First-principles data

r²SCAN+rVV10 predicts that cubic MgZr3 (space group #221) has a theoretical VBM–CBM gap of 0.00 eV.
HSE06 predicts that Ca2PtN2 (space group Immm) has a theoretical VBM–CBM gap of 0.66 eV.
r²SCANh predicts that triclinic LuBi23Ge2O40 (space group #1) has a theoretical VBM–CBM gap of 3.66 eV.
r2SCAN predicts that Nd2Nb3Si4 (space group P21/c) (remark: 4f levels left out) has a theoretical VBM–CBM gap of 0.00 eV.
r2SCAN predicts that BaSrZnWO6 (space group F-43m) has a theoretical VBM–CBM gap of 3.39 eV. Measurements on BaSrZnWO6 (Fm-3m) find a band gap of 3.5 eV (powder, 295 K, diffuse reflectance).
HSE06 predicts that NaLaSe2 (space group R-3m) has a theoretical VBM–CBM gap of 2.80 eV.
G0W0 with spin-orbit coupling predicts that orthorhombic InSbSe (space group #62) has a theoretical VBM–CBM gap of 1.36 eV.
HSE06 predicts that tetragonal CaAl2SiN4 (space group #121) has a theoretical VBM–CBM gap of 4.58 eV.
DD-r²SCANH with spin-orbit coupling gives defect chalcopyrite ZnGa2S4 a theoretical VBM–CBM gap of 4.11 eV.
HSE06 gives monoclinic InGa2Sb3 (space group #9) a theoretical VBM–CBM gap of 0.65 eV.
evGW0 predicts that rhombohedral Bi2Te3 (space group R-3m) has a theoretical VBM–CBM gap of 0.96 eV. Experimentally, Bi2Te3 (R-3m) has a band gap of 0.13 eV (trigonal).
DD-r²SCANH gives rhombohedral MgCN2 (space group #166) a theoretical VBM–CBM gap of 6.64 eV.
HSE06 gives tetragonal In2SnTe (space group #115) a theoretical VBM–CBM gap of 0.14 eV.
r²SCANh gives Sc17OsMo3O36 (space group P1) a theoretical VBM–CBM gap of 1.28 eV.
HSE06 predicts that cubic InGa3Sb4 (space group #215) has a theoretical VBM–CBM gap of 0.52 eV. Measurements on Ga0.75In0.25Sb (alloy, F-43m) find a band gap of 0.5 eV (polycrystal, 300 K, electrical and optical).
r²SCANh predicts that TlBi3Si6O18 (space group P3) has a theoretical VBM–CBM gap of 3.00 eV.
r²SCAN+rVV10 gives hexagonal Y3GeN2 (space group #194) (no spin) a theoretical VBM–CBM gap of 0.00 eV.
r2SCAN predicts that rhombohedral Sc4AgZn3 (space group #166) has a theoretical VBM–CBM gap of 0.00 eV.
rev-vdW-DF2 gives TlBiO3 (space group Pna21) a theoretical VBM–CBM gap of 1.42 eV.
r²SCAN+rVV10 gives tetragonal ZnSO4 (space group #82) a theoretical VBM–CBM gap of 5.24 eV.
DD-RSH-CAM with spin-orbit coupling gives α-BiB3O6 (space group #5) a theoretical VBM–CBM gap of 6.49 eV. Measurements on BiB3O6 (C2) find a band gap of 4.55 eV (single crystal).
HSE06 predicts that Zn2VN3 (space group Cmc21) has a theoretical VBM–CBM gap of 2.34 eV. As measured, Zn2VN3 (alloy, P63mc) has a band gap of 2.15 eV (film, optical transmittance edge).
HSE06 gives Ti3AlC2 MAX phase a theoretical VBM–CBM gap of 0.00 eV. Experiment gives it a band gap of 0 eV (MAX phase, a metal, no gap).
r²SCAN+rVV10 predicts that rhombohedral ZnGaAsS (space group #160) has a theoretical VBM–CBM gap of 1.48 eV.
HSEsol gives tetragonal PbTiO3 (space group P4mm) a theoretical VBM–CBM gap of 2.92 eV.
HSE06 predicts that NdTa2O6F (space group Imma) (remark: 4f levels left out) has a theoretical VBM–CBM gap of 4.78 eV.
HSE06 predicts that double perovskite Ba2ZnMoO6 has a theoretical VBM–CBM gap of 3.61 eV.
r²SCAN+U predicts that orthorhombic Fe10OF19 (space group #38) has a theoretical VBM–CBM gap of 0.47 eV.
HSE06 gives anti-K2NiF4-type Ba4Bi2O a theoretical VBM–CBM gap of 1.06 eV.
HSE06 predicts that Zn6VO4(PO4)3 (space group P1) has a theoretical VBM–CBM gap of 5.19 eV.
HSE06 predicts that hexagonal La3CuGeSe7 (space group #173) has a theoretical VBM–CBM gap of 2.18 eV. Experiment gives La3CuGeSe7 (P63) a band gap of 2.0 eV (hexagonal, approximate value).
r2SCAN predicts that orthorhombic GdAg3 (space group #59) has a theoretical VBM–CBM gap of 0.00 eV.